DFT results

C5N4 [R3c], +6.75% [1-100]/[11-20] shear strain
functional: r2SCAN+D3(BJ)
remark: doubtful
electron effective mass: 2.03 electron masses

YNi2Ga [P6_3/mmc], (0001) biaxial strain, ε = -4.5%
functional: r2SCAN
volume: 16 Å³ per atom

SnGe2SiS8 [P-4]
functional: MACE-MPA-0 (machine-learned potential)
formation energy: -0.4 eV per atom

Sr3MoO6 [C2/m]
functional: HSE06
calculated smallest direct gap: 3.855 eV

Li3MgPd4Zn4 [Cm]
functional: HSE06
density of states within about 0.4 eV of the Fermi level: 0.219 states/eV per atom

TiCoAgAl [I-4m2]
functional: HSE12s
remark: doubtful: it relaxed to a cell whose proportions differ from the given one's by over 8%
calculated band gap: 0.0 eV

C10H2I2O2S2 [P2_1/c]
functional: CHGNet 0.3.0+D3(BJ) (machine-learned potential)
volume: 15 Å³ per atom
experiment: volume 16.37 Å³/atom (93 K, diffraction)

Ag2CdSiSe4 [I-42m]
functional: PBEsol
remark: doubtful
hole mass (harmonic mean over directions): 0.666 m_e